Within DFT (PBEsol), tetragonal AgIn₃Sb₂Se₂ [P-4m2] is found to have an average volume per atom of 30.9 Å3/atom. hexagonal Ti₃Al [P6₃/mmc] was studied in r2SCAN meta-GGA, where its average volume per atom equals 16.6 Å3/atom. Experimentally, Ti3Al (P63/mmc) has a volume of 16.72 Å³/atom (300 K, diffraction). tetragonal SrPt₃C [P4mm] was studied in PET-OMAD-S (machine-learned potential), where its average volume per atom equals 15.8 Å3/atom. tetragonal ordered SrYO₂I₀.₅Br₀.₅ [P4mm] (SL with (m, n) = (2, 2)) was studied in HSE06 hybrid DFT, where its average volume per atom equals 22.2 Å3/atom. Ba2HgSn [P4/mmm] was studied in r2SCAN meta-GGA, where its average volume per atom equals 37.6 Å3/atom. Mg2PdAl [P63/mmc] was studied in HSE06 hybrid DFT, where its average volume per atom equals 18.0 Å3/atom. tetragonal Li₄AgAuSb₂ [P-4m2] (SL with (m, n) = (1, 1)) was studied in PET-MAD-S 1.6 (machine-learned potential), where its average volume per atom equals 17.9 Å3/atom. hexagonal ZrPd₂Ga [P6₃/mmc] was studied in DFT (PBEsol), where its average volume per atom equals 16.7 Å3/atom. Within PET-OMAD-S (machine-learned potential), ZrTaC2 [R-3m] (2 + 2 superlattice) is found to have an average volume per atom of 11.7 Å3/atom. Within r²SCAN+D3(BJ), HfZrTi2Te8 [P21/m] (2 + 2 superlattice) is found to have an average volume per atom of 28.8 Å3/atom. orthorhombic MgIrRuCoC [Pmm2] (SL with (m, n) = (4, 4)) was studied in MACE-MPA-0 (machine-learned potential), where its average volume per atom equals 12.5 Å3/atom. Tl2Al2P2SbAs [Pmm2] (1 + 1 superlattice) was studied in MS1, where its average volume per atom equals 26.9 Å3/atom. tetragonal LiCa₂CuO₄ [P4/mmm] was studied in HSE06 hybrid DFT, where its average volume per atom equals 11.5 Å3/atom. FeNiPd3Au [Pmma] (2 + 2 superlattice) was studied in DFT (PBEsol), where its average volume per atom equals 13.9 Å3/atom. Within PET-OMat-S (machine-learned potential), orthorhombic VWC₂ [Imm2] is found to have an average volume per atom of 9.9 Å3/atom. trigonal VSe₂ [P-3m1] was studied in rev-vdW-DF2 (remark: not the ground state; doubtful), where its average volume per atom equals 19.6 Å3/atom. orthorhombic MoP₂ [Cmc2₁] was studied in DFT (PBEsol), where its average volume per atom equals 14.4 Å3/atom. trigonal ordered Fe₂In₀.₅Ga₀.₅ [P-3m1] (SL with (m, n) = (1, 1)) was studied in PET-OMat-S (machine-learned potential), where its average volume per atom equals 13.7 Å3/atom. orthorhombic ordered GaAs₀.₅P₀.₅ [Pca2₁] (SL with (m, n) = (2, 2)) was studied in HSE03, where its average volume per atom equals 21.7 Å3/atom. A15 Nb₃Sn was studied in SevenNet-l3i5 (machine-learned potential), where its average volume per atom equals 19.0 Å3/atom. Experimentally, it has a volume of 18.33 Å³/atom (diffraction). Within HSE06 hybrid DFT, PtGe2 [Pnnm] is found to have an average volume per atom of 17.5 Å3/atom. In experiments on PtGe2 (Pnnm), the volume is 17.39 Å³/atom (diffraction). Within N12, tetragonal SmCoGe [P4/nmm] is found to have an average volume per atom of 18.8 Å3/atom. tetragonal TaZrInAl [P4mm] was studied in HSE06 hybrid DFT, where its average volume per atom equals 19.1 Å3/atom. Within DFT (PBEsol), tetragonal TiRh₄Cd₂Al [P4/mmm] is found to have an average volume per atom of 14.8 Å3/atom.